Computed values

| formula | space group | system | method | remark | result | experimental value |
|---|---|---|---|---|---|---|
| orthorhombic MnV11 | Immm | - | DFT-PBEsol | - | density of states within about 0.4 eV of the Fermi level 1.417 states/eV per atom; shear modulus (Hill average) 41.24 GPa; Young's modulus (Hill average) 116.0 GPa; Poisson's ratio (Hill average) 0.406; longitudinal speed of sound in a polycrystal 6.232 km/s; transverse speed of sound in a polycrystal 2.476 km/s | - |
| monoclinic CaOF | C2/m | - | DFT-HSE06 | - | calculated smallest direct gap 6.319 eV | - |
| NbSe2Cl2 | - | two-dimensional structure, uniaxially strained in-plane by +1%, normal to a shortest lattice vector | DFT (LDA) | - | calculated smallest direct gap 1.100 eV | - |
| ScAuAg | P4/mmm | - | DFT-PBEsol | without LO-TO splitting | top optical phonon 231 cm⁻¹ | - |
| trigonal PdCr2Te6 | P-31m | ε_[11-20] = +1%, uniaxial | rev-vdW-DF2 | - | mean transverse strain -0.390 % | - |
| monoclinic V2Se3SH2 | Pm | - | HSE06+D3 | - | volume 14 Å³ per atom | - |
| rhombohedral CdSiCl6 | R-3 | - | DFT-r2SCAN | - | hole mass (harmonic mean over directions) 1.849 m_e; shear modulus (Hill average) 18.67 GPa; Young's modulus (Hill average) 47.34 GPa; elastic constant C11 53.33 GPa; elastic constant C12 16.22 GPa | - |
| CaCoAgSi2 | I-4m2 | - | DFT-HSE06 | - | calculated band gap 0.0 eV | - |
| monoclinic GaZn2Au8 | C2/m | - | DFT (LDA) | doubtful: it includes the strain energy of another functional's geometry | energy of formation -0.1 eV per atom | - |
| trigonal ordered Al0.5In0.5SiS3 | P312 | - | HSE03 | - | calculated band gap 2.5 eV | - |
| L12 Rh3V | - | - | DFT-PBEsol | - | density of states within about 0.2 eV of the Fermi level 0.588 states/eV per atom; mean Fermi velocity 4.902 10⁵ m/s | - |
| Be4CdTe5 | P3m1 | - | PET-MAD-S 1.6 (machine-learned potential) | without LO-TO splitting | top optical phonon 485 cm⁻¹ | - |
| hexagonal PtCoSi | P6_3/mmc | - | DFT-r2SCAN | - | energy of formation -0.3 eV per atom | - |
| tetragonal PdLa2BaO5 | P4/mbm | - | DFT-HSE06 | - | calculated band gap 4.3 eV | - |
| triclinic C6H8Cl6Cu2N4 | P-1 | -0.8% biaxial strain parallel to (001) | DFT (LDA) | not the ground state | net moment 0.0 μB per atom | - |
| tetragonal CuSbAs2 | I-42d | under biaxial strain of +3% in the (001) plane, other dimensions fixed | DFT-r2SCAN | - | mean distance to the nearest neighbour 2.492 Å; shortest distance from Sb to its first shell of neighbours 2.704 Å; longest distance from Sb to its first shell of neighbours 2.704 Å | - |
| hexagonal CaBaPH | P6_3mc | - | evGW0@PBEsol | - | calculated band gap 2.9 eV | - |
| hexagonal Ga2Cd3Sr | P6/mmm | - | DFT-PBEsol | - | density of states within about 0.2 eV of the Fermi level 0.336 states/eV per atom; shear modulus (Hill average) 19.86 GPa; Young's modulus (Hill average) 52.57 GPa; elastic constant C11 75.60 GPa; elastic constant C12 33.45 GPa; elastic constant C13 37.95 GPa | - |
| Zr2Ti2CN3 | R3m | +1.2% uniaxial strain along [0001] | DFT (LDA) | - | density of states within about 0.2 eV of the Fermi level 0.350 states/eV per atom | - |
| rhombohedral Cu3NiCo4 | R-3m | pressurized to 2.5 GPa | DFT-PBEsol | - | net moment 0.9 μB per atom | - |
| monoclinic ordered Ta2In0.5Ga0.5 | C2/m | - | DFT (LDA) | doubtful: the average over energy may be far from the value at the Fermi level itself, and can even change the other way | density of states within about 0.2 eV of the Fermi level 0.819 states/eV per atom | - |
| tetragonal Pd2Ag7 | I4/mmm | - | EAM (force field) | - | bulk modulus 110 GPa | - |
| orthorhombic SnZnAs2 | Ama2 | - | DFT-r2SCAN | - | density 5.476 g/cm³; mean distance to the nearest neighbour 2.493 Å; lattice constant a 8.304 Å; lattice constant b 8.302 Å; lattice constant c 11.75 Å | SnZnAs2 (I-42d): density = 5.53 g/cm³ (298 K, pycnometry) |
| triclinic C16H8N2 | P-1 | pressurized to 1.5 GPa | HSE06+D3 | - | lattice constant a 3.676 Å; lattice constant b 8.114 Å; lattice constant c 8.852 Å; density 1.532 g/cm³; mean distance to the nearest neighbour 1.167 Å; shortest distance from N to its first shell of neighbours 1.156 Å | C16H8N2 (P-1): a = 3.798, b = 8.391, c = 9.099 Å (103 K, X-ray diffraction, on the paper's own axes) |
| tetragonal Al4NiCoAg2 | P4mm | - | DFT-r2SCAN | - | transverse speed of sound in a polycrystal 2.969 km/s; elastic Debye temperature 411.2 K | - |
| rhombohedral GeI3 | R-3 | -1.5% biaxial strain parallel to (10-10) | evGW0@r²SCAN | - | calculated smallest direct gap 4.235 eV | - |
| orthorhombic ordered YGa2Sc0.5Al0.5N4 | Amm2 | - | DFT-HSE06 | - | calculated smallest direct gap 3.146 eV; median energy of the optical transitions 7.649 eV | - |
| Al2Ga3N3As2 | C2 | +3% biaxial strain in the (001) plane | AM05 | - | hole mass (harmonic mean over directions) 0.678 m_e | - |
| trigonal Sn2MoS4Se2 | P-3m1 | - | r²SCAN+rVV10 | - | density of states within about 0.2 eV of the Fermi level 0.261 states/eV per atom | - |
| tetragonal FeCs2BrF6 | I4/mmm | - | DFT-HSE06 | - | largest spin moment on one atom 4.322 μB | - |
| LaYZn2Ga2 | P-3m1 | - | DFT-r2SCAN | - | volume 22 Å³ per atom | - |
| cubic Co3Pt | Pm-3m | - | DFT-PBEsol | - | volume 12 Å³ per atom | - |